crystal & symmetry & case & functional & remark & result & measured \\
\hline
C40 TaGe$_{2}$ & - & - & r²SCAN & - & lowest zone-center optical phonon frequency (negative if imaginary) 73.08 cm-1 & - \\
TlAlPAs & R3m & - & HSE06 & - & calculated minimum direct energy gap 0.826 eV & - \\
rock-salt ZrC & Fm$\bar{3}$m & -3% biaxial strain in the (110) plane & HSE06 & - & average volume per atom 12.3 A^3/atom & unstrained ZrC (Fm-3m): volume 12.98 Å³/atom (298 K, diffraction) \\
MnCo2Sn & Fm-3m & - & revTPSS & - & calculated band gap E$_{g}$ 0.00 eV & - \\
NbV$_{3}$Fe$_{4}$Sb$_{4}$ & P$\bar{4}$3m & - & PET-OMat-S (machine-learned potential) & - & bulk modulus B$_{0}$ 135 GPa & - \\
MgCd$_{2}$ZnSO$_{3}$ & Pm & - & PBEsol & - & average volume per atom 15.6 A^3/atom & - \\
Cd2PtAg & P4/mmm & - & r²SCAN & doubtful & mean Fermi velocity ⟨v$_{F}$⟩ 9.864 10⁵ m/s & - \\
HfCuGa2 & P4/mmm & on the lattice of TaCuGa2 & BLYP & - & calculated band gap E$_{g}$ 0.00 eV & - \\
ScGaAu$_{2}$O$_{6}$ & P2/m & - & r²SCAN & - & calculated band gap E$_{g}$ 1.37 eV & - \\
ordered Ga$_{0.6}$Al$_{0.4}$As$_{0.2}$Sb$_{0.8}$ & Imm2 & -0.75% uniaxial strain along [010] & HSE06 & - & lowest zone-center optical phonon frequency (negative if imaginary) 49.18 cm-1 & - \\
V$_{3}$Nb$_{3}$Pt$_{2}$ & Pmm2 & - & r²SCAN & - & ΔH$_{f}$ -0.41 eV/atom & - \\
ordered In$_{0.5}$Sc$_{0.5}$BN$_{2}$ & I$\bar{4}$2m & - & PBEsol & doubtful & direction-averaged hole mass m$_{h}$ (harmonic mean) 1.416 m₀ & - \\
NiBiSe & Pmn2$_{1}$ & - & PBEsol & - & density of states N(E) averaged over approximately E$_{F}$ ± 0.4 eV 0.543 states/eV per atom; G$_{VRH}$ 37.79 GPa; VRH-averaged elastic modulus E 100.3 GPa; Poisson's ratio ν$_{H}$ in the Hill approximation 0.327; aggregate compressional wave velocity V$_{P}$ 3.923 km/s; S-wave velocity of the polycrystalline material 1.990 km/s & - \\
LaLi$_{2}$InO$_{4}$ & P$\bar{3}$m1 & - & SevenNet-0 (machine-learned potential) & without LO-TO splitting & highest phonon wavenumber at q = 0 (without LO–TO splitting) 811 cm-1 & - \\
InGa2Al3Sb6 & P3m1 & - & EV93 & - & m$_{e}$* 0.06 m₀ & - \\
AlB2-type TiB$_{2}$ & P6/mmm & - & HSE12s & - & density of states N(E) averaged over approximately E$_{F}$ ± 0.4 eV 0.115 states/eV per atom & - \\